First-principles data

1. Sr₂LuAlO₅ [No. 46]: DFT-r2SCAN formation energy -3.3 eV/atom
2. FeSb₂O₃F₂ [No. 63]: r²SCAN+U average volume per atom 17 Å³ per atom
3. Cd3BeS4 [Pm]: r²SCANh average volume per atom 22 Å³ per atom
4. Sr₂La₇Fe₂N₉ [No. 139]: DFT-r2SCAN formation energy -1.2 eV/atom
5. CaCu₂S₂ [No. 164]: HSE06, on the structure from HSE06, of the electrons alone n (HSE06) 2.514, HSE06-calculated refractive-index anisotropy Δn 0.032
6. BaAgAs [No. 194]: DFT-HSE06 formation energy -0.9 eV/atom
7. NiU₃O₁₀ [No. 2]: r²SCAN+U calculated density 7.69 g/cm³, energy above the convex hull of competing phases -22 meV per atom
8. vacancy-ordered double perovskite Cs₂TeI₆: r²SCANh total magnetic moment per atom 0.0 μB per atom
9. CrVO4-type GaPO₄: DFT-HSE06 calculated min. direct gap 5.58 eV [experiment: GaPO4 (P3121): band gap 7.1 eV]
10. Li₂CrO₃ [No. 70]: DFT-r2SCAN total magnetic moment per atom 0.0 μB per atom
11. AgBiSnSe₃ [No. 160]: HSEsol calculated min. direct gap 0.75 eV, calculated density 6.98 g/cm³, energy above the convex hull of competing phases 30 meV per atom
12. BaEuO₂ [No. 166]: DFT-r2SCAN (remark: the magnetic order is undecided) largest atom-resolved magnetic moment 6.56 μB, magnetization 1.09 T, spin polarization ratio at the Fermi energy (absolute value) 83 %, min(E_non-FM) − EFM 1 meV per magnetic atom
13. NaSbF₆ [No. 225]: DFT-HSE06 average volume per atom 18 Å³ per atom [experiment: volume 17.13 Å³/atom (diffraction)]
14. Zn₂Al₃As₃Te₂ [No. 44]: r²SCANh total magnetic moment per atom 0.0 μB per atom
15. FeGa₂Se₄ [No. 121]: DFT-r2SCAN formation energy -0.6 eV/atom
16. Th₇B₂C₃ [No. 6]: DFT-r2SCAN average volume per atom 22 Å³ per atom
17. Yb₂ZrS₄ [No. 139]: BEEF-vdW formation energy -1.8 eV/atom
18. Mg2Ni3Ga [P63/mmc]: DFT-r2SCAN total magnetic moment per atom 0.0 μB per atom
19. TaSiTe [No. 129]: r²SCAN+rVV10 total magnetic moment per atom 0.0 μB per atom
20. LaBiFe2O6 [Imm2]: r²SCAN+U average volume per atom 12 Å³ per atom
21. Li3Cd [Pm-3m]: DFT-r2SCAN average volume per atom 19 Å³ per atom
22. Ba2TaO3N [I4mm]: DFT-r2SCAN clamped-ion permittivity ε∞ computed with the r2SCAN functional 4.83
23. CrSbO₄ [No. 65]: DFT-PBE average volume per atom 11 Å³ per atom
24. K2MoCl6 [I4/mmm]: DFT-HSE06 calculated min. direct gap 1.47 eV
25. WO3 [R3c]: r²SCAN+rVV10 average volume per atom 13 Å³ per atom [experiment: WO3 (P21/c): volume 13.22 Å³/atom (diffraction)]
26. BaAlBO₄ [No. 33]: G0W0 from r²SCAN (with r²SCAN's spin-orbit coupling added) calculated min. direct gap (G0W0, incl. SOC) 7.20 eV, calculated ΔEg (direct minus fundamental, SOC-corrected G0W0) 0.00 eV
27. CaNi₄Mn₃O₈ [No. 166]: DFT-r2SCAN largest atom-resolved magnetic moment 4.11 μB, magnetization 0.36 T, min(E_non-FM) − EFM -117 meV per magnetic atom
28. NiCoTe₂ [No. 164]: DFT-r2SCAN largest atom-resolved magnetic moment 1.43 μB, magnetization 0.00 T, spin polarization ratio at the Fermi energy (absolute value) 0.0 %
29. Ag₂CdSI₂ [No. 36]: HSEsol total magnetic moment per atom 0.0 μB per atom
30. BaSr2Bi2 [P-3m1], temperature: 300: Boltzmann equation in PET-MAD, on a structure that the potential relaxed and DFT didn't off-diagonal fraction κOD/κL at 300 K (phonon Boltzmann transport, MLFF) 3 %, four-phonon scattering rate normalized to the total rate for heat-carrying phonons at 300 K (BTE with MLP force constants) 11 %, phonon mean-free-path at a normalised accumulated thermal conductivity of 0.5 at 300 K (Peierls–Boltzmann equation, ML interatomic potential) 20.9 nm
31. Ba₂NH [No. 166]: derived from G0W0 from HSE06 one-shot GW bandgap correction ΔEg on top of HSE06 0.50 eV
32. BaHf₂O₅ [No. 65]: DFT-r2SCAN formation energy -3.6 eV/atom